Calculated properties

Crystal & Space group & System & Theory & Curie temperature by the force theorem [K] & measured \\
\hline
Sr$_{2}$CrOsO$_{6}$ (strontium chromium osmium oxide) & I4/m & transition: Curie & PBE force theorem, Monte Carlo & 680 & Sr2CrOsO6 (double perovskite): Curie temperature 725 K (ferrimagnetic, approximate) \\
α-manganese arsenide & P6$_{3}$/mmc & transition: Curie & PBE force theorem, Monte Carlo & 544 & Curie temperature 318 K (B8) \\
Sc$_{2}$HfFe$_{6}$ intermetallic & I4$_{1}$/amd & transition: Curie & PBE force theorem, Monte Carlo & 991 & - \\
LiCuNiF6 & R-3 & transition: Curie & PBE force theorem, Monte Carlo & 370 & - \\
Fe$_{2}$VO$_{4}$ (vanadium ferrite) & R3m & transition: Curie & PBE force theorem, Monte Carlo & 880 & Fe2VO4 (spinel, Fd-3m): Curie temperature 440 K \\
ordered CoRh$_{2}$Ga$_{0.5}$Al$_{0.5}$ & R$\bar{3}$m & transition: Curie & PBE force theorem, Monte Carlo & 654 & - \\
ordered CoSe$_{0.75}$S$_{1.25}$ & R3 & transition: Curie & PBE force theorem, Monte Carlo & 293 & - \\
ordered Hf$_{0.5}$Zr$_{0.5}$Fe$_{2}$ & F$\bar{4}$3m & transition: Curie & PBE force theorem, Monte Carlo & 875 & - \\
CoNi2Pt & I4/mmm & transition: Curie & PBE force theorem, Monte Carlo & 896 & - \\
Co2TiSi & Fm-3m & transition: Curie & PBE force theorem, Monte Carlo & 419 & Curie temperature 380 K (by SQUID magnetometry, on a polycrystal) \\
Co3H & P6322 & transition: Curie & PBE force theorem, Monte Carlo & 1273 & - \\
Fe$_{3}$Co$_{4}$Ga intermetallic & Im$\bar{3}$m & transition: Curie & PBE force theorem, Monte Carlo & 1385 & - \\
Co$_{3}$V$_{3}$O$_{8}$ (cobalt vanadium oxide) & R$\bar{3}$m & transition: Curie & PBE force theorem, Monte Carlo & 561 & - \\